r2SCAN gives Sr3Ir2O9 in R-3c a volumetric mass density of 7.21 g/cc, an E_hull (compound itself excluded from the hull) of 26 meV/atom and a cohesive energy per atom of 5.09 eV per atom. r2SCAN gives the (001) surface of SrHf(AsO4)2 in C2/m a surface formation energy of 0.71 J/m^2. r2SCAN predicts that Nb7In2C6 in P-3m1 has a volumetric mass density of 7.92 g/cc, a cohesive energy per atom of 6.94 eV per atom and an electronic DOS g(EF) of 0.259 per eV per atom. G₀W₀@r2SCAN predicts that Na2SeO4 in Fddd has a theoretical G0W0 band gap of 7.44 eV. PBEsol gives Na2AgSbO4 in P2/c a shear modulus of 34 GPa and an elastic modulus of 86 GPa. HSE06 predicts that BiCdO2Cl in P4mm has a theoretical bandgap of 2.96 eV. r2SCAN gives CsPr3Ru4Ir4Si8 in P4/mmm a shear modulus of 61 GPa and an elastic modulus of 149 GPa. HSEsol gives Zn2TiO4 in R-3 a formation energy of -2.29 eV per atom. In the lab, Zn2TiO4 (spinel, Fd-3m) shows a formation enthalpy of -2.4461 eV/atom (298.15 K). r2SCAN gives the (100) surface of TaTc24Sn4 in I-43m a work function φ of 4.34 eV. r2SCAN predicts that KSbTe2 in R-3m has a volumetric mass density of 4.82 g/cc, an E_hull (compound itself excluded from the hull) of -5 meV/atom and a cohesive energy per atom of 2.60 eV per atom. derived from HSE06, and from the study of doping limits (r2SCAN+rVV10, against HSE06's band edges) gives NaMg2InTe4 in Pmn21 a doping-limit window width of 0.86 eV. HSE06 gives ZrMo3Te6I2 in P63/mmc a theoretical min. direct gap of 0.82 eV. HSE06 predicts that PbO in I41/a has a volume per atom of 25.3 Å^3/atom. In the lab, PbO (P4/nmm) shows a volume of 19.68 Å³/atom (77 K, diffraction). r2SCAN predicts that TiV2C in Cmcm has a formation energy of -0.44 eV per atom. r2SCAN+rVV10 gives the (100) surface of Li2MgSnSe4 in I-4 a valence band maximum below the vacuum level of 6.32 eV. r2SCAN predicts that Mn3As in Cmcm has a highest magnetic moment on any atom of 4.00 μB, a magnetisation μ0M of 0.00 T and a Fermi-level spin polarization magnitude of 0.00 %. r2SCAN predicts that Nb3IrB4 in Pmmm (element: Ir) has a specific surface energy of the easiest face in its most favourable termination of 2.82 J/m^2, a work function ϕ of the energetically favoured termination of the easiest-to-form crystal face of 4.56 eV and an Ir fraction of the lowest-energy surface in top view of 38 %. the study of adsorption in HSE06+D4 (starting from r2SCAN's structures) gives the (0001) surface plane of Mg2Zn in P-3 (remark: on one of two sides that nearly tie) an E_ads of OH (HSE06+D4) of -1.42 eV and a HSE06-D4 adsorption energy of Cl relative to that of OH of -0.31 eV. r2SCAN+rVV10 gives NiAs-type BeTe in P63/mmc a volumetric mass density of 5.91 g/cc, an E_hull (compound itself excluded from the hull) of 541 meV/atom, a cohesive energy per atom of 3.12 eV per atom and an electronic DOS g(EF) of 0.12 per eV per atom. Experiment gives BeTe (F-43m) a cohesive energy of 661 kJ/mol (heats of formation). Experiment gives BeTe (zincblende, F-43m) a density of 5.09 g/cm³ (calculated (X-ray) density). r2SCAN gives HfTiB4 in P6/mmm a shear modulus of 259 GPa and an elastic modulus of 582 GPa. r2SCAN predicts that CuSbSe in Cm has a bulk modulus B0 of 50 GPa. r2SCAN+rVV10 gives RbZnAlF6 in Imma a volumetric mass density of 3.91 g/cc, an E_hull (compound itself excluded from the hull) of 13 meV/atom and a cohesive energy per atom of 4.61 eV per atom. r2SCANh gives Rb4SiO4 in I-4 a formation energy of -2.09 eV per atom. r2SCAN+U+rVV10 gives YMoSbO6 in P-421m a bulk modulus B0 of 66 GPa. r2SCAN gives TiPt6Bi in R-3m (spin-unpolarized) a volumetric mass density of 17.10 g/cc, a cohesive energy per atom of 5.58 eV per atom and an electronic DOS g(EF) of 0.657 per eV per atom. r2SCAN+U predicts that Nd3Cu2GeTaTe4S3O28 in P1 has a volumetric mass density of 5.39 g/cc. HSE06 gives La2NiO4 in P42/ncm a volume per atom of 13.6 Å^3/atom. In experiments on it, the volume is 13.51 Å³/atom (diffraction). r2SCAN+rVV10 predicts that KLiPt3Zn2Ga3 in P4/nmm has a volumetric mass density of 9.04 g/cc, an E_hull (compound itself excluded from the hull) of 46 meV/atom, a cohesive energy per atom of 3.86 eV per atom and an electronic DOS g(EF) of 0.31 per eV per atom. r2SCAN gives MoCoNi2 in Pmmn a volume per atom of 11.6 Å^3/atom. r2SCAN gives Fe4GaB4 in Immm a highest magnetic moment on any atom of 2.05 μB, a magnetisation μ0M of 1.05 T, a Fermi-level spin polarization magnitude of 46 % and an energy of the lowest non-ferromagnetic order relative to the ferromagnetic state of 24 meV per magnetic atom. r2SCAN+U predicts that Sr4U2O9 in P21/c has a volume per atom of 16.0 Å^3/atom. r2SCAN+rVV10 predicts that WCoB in Pnma has a volume per atom of 10.0 Å^3/atom. When it is measured, the volume is 10.20 Å³/atom (diffraction).